DFT results

Within DFT (PBE), rhombohedral Al₄C₃ ((0001) plane strained biaxially by +3%) (remark: without LO-TO splitting) is found to have a highest-frequency Γ mode without LO–TO splitting of 851 cm^-1. In experiments on Al4C3 (R-3m), the highest zone-centre phonon is 864 cm⁻¹ (the highest of six Raman-active modes, at room temperature, by Raman spectroscopy, on a powder).
Within DFT (PBE), tetragonal YOCl (space group No. 129) ((110) biaxial strain, ε∥ = +4.5%, ε⊥ = 0) is found to have a mean nearest-neighbor separation of 2.556 angstrom, a shortest O–neighbor distance in the first coordination shell of 2.275 angstrom and a distance from O to its farthest first-shell neighbor of 2.275 angstrom.
Within DFT (PBE), orthorhombic Sn-Bi compound SnBi (space group No. 64) (-2.25% [010] uniaxial strain) is found to have a DOS within ~0.2 eV of EF of 0.544 states/eV per atom, an energy relative to the unstrained structure of 3.086 meV/atom and a uniaxial stress (+ tensile, − compressive) of -1.438 GPa.
orthorhombic BiNiO₃ (space group No. 62) ((001) plane strained biaxially by +3%) was studied in DFT-LDA, where its distance from Bi to its farthest first-shell neighbor equals 2.572 angstrom and its out-of-plane strain ε⊥ for the (001) orientation equals -3.541 %.
cubic magnesium zinc oxide (MgZn₄O₈) (space group No. 216) was studied in DFT (PBE), where its calculated energy band gap equals 0.00 eV.
Within SevenNet-0 (machine-learned potential), Mg2GeSiO6 (space group R3) is found to have a frequency of the lowest Γ-point optical mode (negative values denote imaginary frequencies) of 222.7 cm^-1.
Within DFT (PBEsol), tetragonal Rh-Ni-Ag-Al compound Rh₂NiAgAl₁₂ (space group No. 139) (pressure: 6 GPa) is found to have a unit-cell edge length a of 3.931 angstrom, a c-axis lattice parameter of 29.58 angstrom, a theoretical density of 5.056 g cm⁻³, a mean nearest-neighbor separation of 2.634 angstrom, a shortest Ag–neighbor distance in the first coordination shell of 2.627 angstrom and a distance from Ag to its farthest first-shell neighbor of 2.780 angstrom.
Within r2SCAN meta-GGA, Na2VAlO4 (space group C2/m) (spins alternating (001) planes) (remark: doubtful: it includes the strain energy of another functional's geometry) is found to have an energy relative to the solution obtained from ferromagnetic initial spins of -1.20 meV per V atom.